First-principles data

rMS-RPBEl gives rhombohedral Zr2GaC (space group R3m, #160) a mean density of states in a window of roughly ±0.2 eV centred on EF of 0.332 states/eV per atom and an average Fermi velocity of 5.025 10⁵ m/s. r2SCAN+D3(BJ)-ATM gives orthorhombic MgAgAsO4 (space group Cmcm, #63) a heat of formation of -1.7 eV/atom. DFT-PBEsol gives monoclinic SrNa2SiS3Se (space group Cm, #8) (remark: without LO-TO splitting) an ω_max(Γ) of 507 cm^-1. DFT-HSE06 predicts that rhombohedral NbTa2C2 (space group R-3m, #166) has a mean density of states in a window of roughly ±0.2 eV centred on EF of 0.235 states/eV per atom. PET-OMAD-S (machine-learned potential) predicts that tetragonal V4C (space group I41/amd, #141) has a volume of 11 A^3/atom. DFT (LDA) predicts that tetragonal ordered WNbGe0.5Si3.5 (space group P4mm, #99) has a volume of 14 A^3/atom. DFT-PBEsol predicts that ZnO (space group F-43m) (+3% uniaxial strain along [001]) has a softest optical mode frequency at q = 0 (negative if unstable) of 375.1 cm^-1, a Tr(κL)/3 at 300 K of 50.35 W/m-K, a lattice thermal conductivity perpendicular to the c axis at 300 K of 49.29 W/m-K, a phonon thermal conductivity along the c-axis at 300 K of 52.49 W/m-K and an isotopically pure lattice thermal conductivity κ_pure at 300 K, averaged over x, y and z of 56.21 W/m-K. When unstrained ZnO (P63mc) is measured, the thermal conductivity is 54 W/(m K) (300 K, handbook value) and the thermal conductivity is 54 W/(m K) (single crystal, along c, 300 K). When unstrained ZnO (wurtzite, P63mc) is measured, the thermal conductivity is 60 W/(m K) (in the basal plane). DFT-r2SCAN gives trigonal Mg5ZnTe6 (space group P-31m, #162) (remark: without LO-TO splitting) an ω_max(Γ) of 292 cm^-1. DFT-r2SCAN predicts that B2 LaCd (remark: without LO-TO splitting) has an ω_max(Γ) of 98 cm^-1. MN15 predicts that hexagonal LiBaSb (space group P63/mmc, #194) has a calculated VBM–CBM gap of 2.3 eV. DFT-HSE06 gives trigonal RbCdBiI6 (space group P312, #149) a volume of 49 A^3/atom. r2SCAN+D3(BJ) predicts that Sr3Bi2O4Te2 (space group R-3m) has a harmonic mean of the directional hole effective masses of 0.256 m_e. r2SCAN-L predicts that trigonal NbW3Mo2C3 (space group P3m1, #156) has a mean density of states in a window of roughly ±0.2 eV centred on EF of 0.472 states/eV per atom. PET-OMAD-S (machine-learned potential) gives hexagonal ScGa2 (space group P6/mmm, #191) a volume of 17 A^3/atom. Experiment gives ScGa2 (Imma) a volume of 18.06 Å³/atom (diffraction). DFT (LDA) predicts that tetragonal V4GaGe (space group P4/mmm, #123) has a volume of 13 A^3/atom. PET-OMat-S (machine-learned potential) predicts that Ti2WIn (space group P4/mmm) has a C44 of 76.68 GPa, a Poisson's ratio (Voigt–Reuss–Hill average) of 0.277, a polycrystalline longitudinal sound velocity of 4.911 km s⁻¹, a S-wave velocity of the polycrystalline material of 2.729 km s⁻¹ and an elastic Debye temperature θD of 347.1 K.